Calculated properties

In3AsSb2 in I4/mmm, -4.5% biaxial strain in the (001) plane
functional: PBE
remark: doubtful: the k-mesh, or the interpolation on it, may be too coarse
D(E) averaged from about 0.2 eV below to about 0.2 eV above EF: 0.559 states/eV per atom

Al2O3 (alumina) in #160, biaxial ε∥ = +1.5%, (0001) plane
functional: PBEsol
cell volume per atom: 9 Å^3/atom
experiment: unstrained Al2O3 (R-3c): volume = 8.47 Å³/atom (diffraction)

WSiC2 in #186, biaxial ε∥ = -2%, (0001) plane
functional: MACE-MPA-0 (machine-learned potential)
wavenumber of the lowest-lying optical phonon at the Brillouin zone centre (negative if imaginary): 66.19 cm^-1

Al2InAs3 in #156
functional: PBEsol
theoretical density: 4.428 g/cc
avg. NN distance rNN: 2.482 Å
cell parameter a: 4.112 Å
length of lattice vector c: 10.08 Å
⟨dNN⟩ (As site, 4-fold coordination): 2.520 Å

RuIr3O8 in R-3, -1.6% biaxial strain in the (0001) plane
functional: PBE
cell parameter a: 6.839 Å
length of lattice vector c: 8.604 Å
theoretical density: 11.52 g/cc
avg. NN distance rNN: 1.982 Å
smallest first-neighbour distance of oxygen: 1.980 Å
maximum first-shell O–neighbour separation r_max: 2.017 Å

Ti3Sr2BaO9 in #164, biaxial ε∥ = +1.5%, (0001) plane
functional: SevenNet-l3i5 (machine-learned potential)
cell volume per atom: 13 Å^3/atom

Sr2HfPbO6 in P4/mmm
functional: PW91
remark: doubtful: it includes the strain energy of another functional's geometry
E_form: -2.6 eV/atom

Al3CuPt in #156
functional: PET-OMat-S (machine-learned potential)
wavenumber of the lowest-lying optical phonon at the Brillouin zone centre (negative if imaginary): 108.9 cm^-1

AlGa2P2As in #156
functional: r²SCAN
calculated Eg: 1.6 eV

Al2NP in #187
functional: PET-MAD-S 1.6+D3(BJ) (machine-learned potential)
remark: doubtful: the cell is unstable against strain in DFT
elastic stiffness constant C11: 169.8 GPa
elastic stiffness constant C12: 239.7 GPa
elastic stiffness constant C13: 26.65 GPa
elastic stiffness constant C33: 35.19 GPa
elastic stiffness constant C44: 1.70 GPa

ordered In0.5Ga0.5N in #156, biaxial ε∥ = +1.5%, (11-20) plane
functional: PBE
cell volume per atom: 14 Å^3/atom

Lu3InN4 in I4/mmm
functional: r²SCAN
wavenumber of the lowest-lying optical phonon at the Brillouin zone centre (negative if imaginary): 119.3 cm^-1

TiS2 (titanium disulfide) in #164
functional: PBE+D3(BJ)
cell parameter a: 3.361 Å
length of lattice vector c: 5.500 Å
theoretical density: 3.457 g/cc
avg. NN distance rNN: 2.410 Å
smallest first-neighbour distance of titanium: 2.410 Å
maximum first-shell Ti–neighbour separation r_max: 2.410 Å
experiment: a = 3.408, c = 5.701 Å (CdI2 type), density = 3.22 g/cm³ (approximate)

Zn2HgCd3Te6 in #8
functional: r²SCAN
effective mass of electrons: 0.08 m_e

Ni2HfSb in #194
functional: SevenNet-0 (machine-learned potential)
E_form: -0.5 eV/atom

ZnTe (zinc telluride) in #186, +2% (0001) biaxial strain, out-of-plane dimension fixed
functional: PBEsol
avg. NN distance rNN: 2.651 Å
smallest first-neighbour distance of zinc: 2.647 Å
maximum first-shell Zn–neighbour separation r_max: 2.670 Å

Na6SbBi in #187, -1% [0001] uniaxial strain
functional: WC
remark: doubtful: the gap is so narrow that the bands may be crossed or inverted
calculated Eg: 0.1 eV

Bi2Sb4Se6Te3, isolated sheet, in-plane strain: -1.2%, biaxial
functional: HSE06@PBE
ionisation energy: 5.8 eV

ordered HfGe0.5Si0.5Te in #115, biaxial ε∥ = +3%, (001) plane
functional: PBEsol
remark: doubtful
strain energy: 3.261 meV atom⁻¹

SiSn in Cm, -1% biaxial strain in the (010) plane
functional: PBEsol
cell volume per atom: 26 Å^3/atom

ZnCdMgO3 in #156, +0.75% [1-100] uniaxial strain
functional: PBE
remark: without LO-TO splitting
top zone-centre optical mode: 506 cm^-1

WC-type molybdenum monocarbide, at a pressure of 3 GPa
functional: PBE
wavenumber of the lowest-lying optical phonon at the Brillouin zone centre (negative if imaginary): 527.6 cm^-1

KLiNb2O6 in C2, +2.4% biaxial strain in the (001) plane
functional: r²SCAN
maximum first-shell Nb–neighbour separation r_max: 2.146 Å

PtSnSe4, isolated sheet, in-plane strain: +2%, biaxial
functional: PBEsol
CBM depth below vacuum: 4.7 eV